Crystal, Space group, Case, observed, Functional, Remark, Average volume per atom [Å3/atom]
cubic SrTiO3, Pm-3m, -1.5% biaxial strain in the (001) plane, unstrained SrTiO3 (Pm-3m): volume = 11.91 Å³/atom (diffraction), LAK, -, 12.0
monoclinic InSe, -, -, -, PET-OMat-S+D3(BJ) (machine-learned potential), -, 25.2
Sr2PtTeO6, I4/m, -, -, PBE, -, 13.9
LiNO3, R-3c, +2.25% uniaxial strain along [11-20], -, PET-MAD-S 1.6 (machine-learned potential), -, 9.6
LuNi2B2C, I4/mmm, -, -, MACE-MPA-0 (machine-learned potential), -, 10.5
NaS, Pm-3m, -, NaS (R-3m): volume = 26.23 Å³/atom (diffraction), PBE, -, 19.7
intermetallic PtCu5Al2, R-3m, -, -, PET-OMAD-S (machine-learned potential), -, 12.5
aluminum indium gallium antimonide (AlInGa6Sb8), F-43m, at 1.5 GPa, -, r2SCAN, -, 28.9
Pb6S5Se, C2/m, at 2 GPa, -, PET-OMat-S (machine-learned potential), -, 26.6
Cd2SeTe, P4/nmm, started as Pmn21, -, r²SCAN+rVV10, -, 25.4
Ga2NAs, P-4m2, -, -, r2SCAN, -, 16.6
Rb2SbNbO6, Fm-3m, -, -, r2SCAN, -, 13.1
InGaSe2, R3m, -, -, LDA, -, 25.8
In2AlSbAs2, P3m1, +1.6% biaxial strain in the (0001) plane, -, revPBE, -, 31.4
WC-type MoN, P-6m2, -, MoN (P63mc): volume = 10.01 Å³/atom (diffraction), PBE, -, 10.1
AgCu4As3S4, Pm, +1.5% biaxial strain in the (001) plane, -, PET-MAD-S 1.6 (machine-learned potential), -, 19.7
omega-phase Ti, -, +0.5% uniaxial strain along [11-20], unstrained Ti (P63/mmc): volume = 17.66 Å³/atom (diffraction), GFN1-xTB (tight binding), -, 18.3
intermetallic CuCoPtNi, Pmmm, -, -, PBE, -, 12.5
ordered Mg0.5Zn0.5O, R-3m, -1% uniaxial strain along [0001], -, AM05, -, 9.5
Ge2SiN4, Imma, -, -, PBEsol, -, 9.4
Ti2CN, R-3m, at 5 GPa, -, GFN1-xTB (tight binding), -, 9.3
manganese nickel fluoride (MnNiF4), Cmmm, -1.6% uniaxial strain along [100], -, PET-OMat-S (machine-learned potential), -, 12.5
titanium vanadium silicide (TiVSi4), F222, at 3 GPa, -, PBE, -, 13.2
nickel boride (NiB), P6_3/mmc, -, NiB (Cmcm): volume = 8.02 Å³/atom (diffraction), r2SCAN, -, 8.4
Fe3Mn, Pm-3m, -, -, LAK, doubtful, 10.5
MgZnSSe, P3m1, +3% biaxial strain in the (0001) plane, -, PET-OMAD-S (machine-learned potential), -, 23.3
lead cadmium sulfide (PbCdS2), Cm, -, -, PBEsol, -, 28.0
tantalum tungsten molybdenum selenide (TaWMo2Se8), Cm, +2.25% uniaxial strain along [010], -, LDA, -, 20.1
hafnium tin sulfide (HfSnS4), P-3m1, +1% uniaxial strain along [11-20], -, PBE+D3(BJ), -, 22.3
intermetallic PtCuAl2, P4mm, -, -, PBE, -, 14.6
Ta3Nb3C2N4, Cm, +2% biaxial strain in the (001) plane, -, PBEsol, -, 10.9
CdGeCO, P3m1, -, -, PBEsol, -, 15.0